First-principles data

ordered WSiSe₀.₅S₃.₅ (Pc, #7) was studied in HSE06+D3, where its volume equals 22.3 Å³ per atom. Zr₃CaN₄ (Pm3̄m, #221) was studied in r2SCAN+rVV10, where its volume equals 12.3 Å³ per atom. V₉SnO₂₅ (P1̄, #2) was studied in r2SCAN+U, where its volume equals 12.5 Å³ per atom. BiPbRbF₆ (Cm, #8) was studied in r2SCAN+U, where its volume equals 17.6 Å³ per atom. Within r2SCAN meta-GGA, TaGaF₆ (P1, #1) is found to have a volume of 15.9 Å³ per atom. LiBaBeO(BO3) (P31c) was studied in r2SCAN meta-GGA, where its volume equals 11.5 Å³ per atom. Within r2SCAN meta-GGA, SnGeO3 (R-3) is found to have a volume of 16.1 Å³ per atom. Experimentally, CaCu3V4O12 (Im-3) has a volume of 9.66 Å³/atom (diffraction). Within r2SCAN meta-GGA, CaCu3V4O12 (Im-3) is found to have a volume of 9.6 Å³ per atom. Within r2SCAN meta-GGA, W₆TaN₈ (P6₃/mmc, #194) is found to have a volume of 10.6 Å³ per atom. Al₂MgSb₂Te (Imm2, #44) was studied in r2SCAN+rVV10, where its volume equals 30.6 Å³ per atom. Ir₄Mn (P2₁/c, #14) was studied in r2SCAN meta-GGA, where its volume equals 14.1 Å³ per atom. Within r2SCAN meta-GGA, SnMgLa₂O₆ (P2₁/c, #14) is found to have a volume of 13.0 Å³ per atom.